ZnCdTl$_{2}$F$_{6}$ in P4/mmm, no. 123 (under an applied pressure of 2 GPa) was studied in DFT (r2SCAN), where its theoretical smallest direct gap equals 4.432 eV. Within hybrid DFT (HSE06), PbNb2O6 in C2/m (-1.5% biaxial strain in the (001) plane) is found to have a volume of 14.6 Å³ per atom. In the lab, unstrained PbNb2O6 (R3m) shows a volume of 13.62 Å³/atom (diffraction). Within hybrid DFT (HSE06), Ga$_{2}$InP$_{3}$ in Imm2, no. 44 is found to have a theoretical band gap of 2.09 eV. Zn$_{3}$Se$_{2}$Te in Imm2, no. 44 (+1.5% (001) biaxial strain) was studied in DFT (r2SCAN), where its static dielectric constant equals 10.2. alpha-quartz GeO$_{2}$ ([1$\bar{1}$00], [11$\bar{2}$0] shear strain component = +2.25%) was studied in DFT (r2SCAN), where its lowest optical phonon at the zone centre (negative if imaginary) equals 119.4 cm⁻¹, its mean electronic relative permittivity equals 2.950 and its long-wavelength refractive index (mean over directions) equals 1.718. In experiments on unstrained GeO2 (P42/mnm), the electronic permittivity is 4.4 (along c). In experiments on unstrained GeO2 (quartz, P3121), the refractive index is 1.735. Within DFT (PBEsol), ZnLiRbF$_{6}$ in P312, no. 149 (uniaxial strain ∥ [0001]: +0.75%) (remark: doubtful: the average over energy may be far from the value at the Fermi level itself, and can even change the other way) is found to have a density of states within about 0.2 eV of the Fermi level of 1.237 states/eV per atom. Au3Cu in Pm-3m (-4.5% uniaxial strain along [111]) was studied in DFT (PBEsol), where its lowest optical phonon at the zone centre (negative if imaginary) equals 76.72 cm⁻¹. Within r2SCAN+rVV10, Ge5SnS5Te in P3m1 (-1.2% biaxial strain in the (0001) plane) (remark: doubtful: it relaxed to a cell whose proportions differ from the given one's by over 8%) is found to have a lowest optical phonon at the zone centre (negative if imaginary) of 16.89 cm⁻¹. Bi$_{2}$Mg$_{2}$Ca in P$\bar{3}$m1, no. 164 was studied in SCAN0, where its theoretical smallest direct gap equals 1.731 eV. Ta2MoSi in P42/mmc was studied in DFT (r2SCAN), where its density of states within about 0.2 eV of the Fermi level equals 0.437 states/eV per atom. ordered Mg$_{0.75}$Zn$_{0.25}$O in Pmmm, no. 47 (-1.2% (001) biaxial strain) was studied in DFT (r2SCAN), where its theoretical band gap equals 3.83 eV. BaLiSF in P4/nmm, no. 129 was studied in r2SCAN+D4, where its formation energy equals -2.81 eV per atom.